Computed values

tetrahydroxydiboron [No. 14] / RPBE (remark: it relaxed far from the starting structure) / lattice constant a 10.399 angstrom / b-axis length 7.882 angstrom / lattice parameter c 9.163 angstrom / lattice angle β 132.99 deg
C14 ScOs2 / LAK / spin magnetic moment μS on the osmium atom 0.17 μB
rock-salt EuS [Fm-3m] / RPBE (remark: the same as its TO mode, since it is a metal in this method) / LO phonon frequency at Γ 175 cm⁻¹; vs experimental value: zone-centre LO phonon = 266 cm⁻¹ (300 K)
silver aluminum telluride [No. 122] / vdW-DF2 / E_f -0.45 eV atom⁻¹
SmBiW2O9 [No. 62] / PBE / E_f -2.31 eV atom⁻¹
melilite-type Ca2ZnSi2O7 / r²SCANh (remark: of the electrons alone, at long wavelengths) / refractive index (RI) 1.67 / refractive index anisotropy (Δn) 0.00842; vs experimental value: refractive index = 1.669 (at 589 nm, in the basal plane)
A15 V3Ir [Pm-3n] / r²SCAN+rVV10 / atomic volume 13.3 Å³ per atom; vs experimental value: volume = 13.70 Å³/atom (diffraction)
bixbyite scandium oxide / PBE0 / atomic volume 11.8 Å³ per atom; vs experimental value: volume = 11.80 Å³/atom (diffraction)
chalcopyrite-type zinc germanium phosphide / HSE06 / maximum phonon frequency at Γ with the non-analytical term correction 411 cm⁻¹
columbite manganese niobate / revPBE+D3 (remark: D3 may have made this false) / spin magnetic moment μS on the manganese atom 4.00 μB
A15 vanadium-gallium / optB88-vdW / atomic volume 13.6 Å³ per atom
3R-zirconium dichloride / B3LYP (remark: it relaxed far from the starting structure) / atomic volume 33.4 Å³ per atom; vs experimental value: volume = 21.33 Å³/atom (diffraction)
Pb2Nb2O3(SeO3)4 [No. 15] / r2SCAN / lattice constant a 26.687 angstrom / b-axis length 7.072 angstrom / lattice parameter c 7.703 angstrom / lattice angle β 94.40 deg
KTP-type rubidium titanyl arsenate / r2SCAN / optical permittivity ε_opt 3.57
Ba3Gd2P4S16 [No. 60] / r2SCAN / atomization energy per atom 4.38 eV atom⁻¹
Tl2TeI6 [P21/c], on the r2SCAN+rVV10 structure / GLLB-SC / theoretical band gap 2.45 eV; vs experimental value: optical gap = 1.47 eV (optical)
Ba2Cu3O4Cl2 [No. 139] / optB86b-vdW / spin magnetic moment μS on the copper atom 0.43 μB; vs experimental value: ordered moment = 0.58 μB (for Cu, 5 K, neutron powder diffraction)
Ti2InC [No. 194] / B3LYP / bulk modulus 131 GPa; vs experimental value: bulk modulus = 148 GPa (211 MAX phase, hexagonal, powder, 300 K, high-pressure synchrotron XRD in DAC)
Tl4CdI6 [P4/mnc] / rev-vdW-DF2 / E_f -0.64 eV atom⁻¹
K2SO4 [Pnma] / r²SCAN+rVV10 / C33 68.6 GPa / C44 17.3 GPa / C66 23.0 GPa
spinel cadmium chromite / r²SCAN+rVV10 / lattice constant a 8.582 angstrom; vs experimental value: a = 8.584 Å (spinel)
tetragonal potassium azide [No. 140] / r²SCAN0 / E_f -0.11 eV atom⁻¹; vs experimental value: formation enthalpy = -0.33 kcal/mol
Cs3Nb2AsSe11 [No. 9] / revPBE / lattice constant a 16.005 angstrom / b-axis length 15.077 angstrom / lattice parameter c 10.880 angstrom / lattice angle β 95.51 deg
Hf3Si2 [P4/mbm] / PBE+D3 / E_f -0.87 eV atom⁻¹
barium sulfate [No. 62] / PET-MAD (a learned potential that was trained on r²SCAN), at its own relaxed structure and not DFT's / atomic volume 14.5 Å³ per atom; vs experimental value: volume = 14.45 Å³/atom (diffraction)
CdO [Fm-3m] / AM05 (remark: the same as its TO mode, since it is a metal in this method) / LO phonon frequency at Γ 246 cm⁻¹; vs experimental value: zone-centre LO phonon = 65.5 meV
Nb2CAs MAX phase [P63/mmc] / optB86b-vdW / lattice constant a 3.325 angstrom / lattice parameter c 11.928 angstrom; vs experimental value: a = 3.31, c = 11.9 Å (MAX phase)
bixbyite indium oxide [No. 206] / BLYP / lattice constant a 10.400 angstrom; vs experimental value: a = 10.117 Å (cubic bixbyite, single crystal, flux-grown)
Na2ZnGe2S6 [No. 9] / r2SCAN / lattice constant a 7.317 angstrom / b-axis length 12.401 angstrom / lattice parameter c 11.557 angstrom
CePt [No. 63] / HSE06+D3 / lattice constant a 3.831 angstrom / b-axis length 10.720 angstrom / lattice parameter c 4.507 angstrom; vs experimental value: a = 3.884, b = 10.845, c = 4.516 Å (diffraction, on the paper's own axes)
spinel cadmium indate / LAK / atomic volume 14.3 Å³ per atom; vs experimental value: volume = 13.75 Å³/atom (diffraction)
defect chalcopyrite HgIn2Te4 [No. 82] / revTPSS / theoretical smallest valence-to-conduction band separation at the same k-point 0.70 eV; vs experimental value: band gap = 0.86 eV